Computed values

orthorhombic UBaSi2O8 in Cmcm / r2SCAN meta-GGA / cell volume per atom 14.9 A^3/atom
monoclinic WAlO4 in P2_1/c / r2SCAN+U / cell volume per atom 10.1 A^3/atom [measured: WAlO4 (C2/m): volume = 9.78 Å³/atom (diffraction)]